First-principles data

Formula; Space group; System; Method; Volume [Å³ per atom]; observed
Zr2PbBaO6; No. 146; -; DFT-PBE; 15.0; -
Ru7Sc12; No. 204; no spin; DFT-r2SCAN; 19.5; -
BiSbO3; No. 160; -; DFT-PBE; 18.9; -
hcp scandium(III) hydride; No. 194; -; DFT-r2SCAN; 7.4; -
ScZnLuTe4; No. 74; -; r2SCAN+rVV10; 30.6; -
CrO; P42/mmc; -; DFT-HSE06; 11.7; -
Os3Be7B7; Cm; -; DFT-r2SCAN; 8.0; -
NiY2BaO5; No. 71; -; DFT-PBE; 13.8; volume = 13.63 Å³/atom (294 K, diffraction)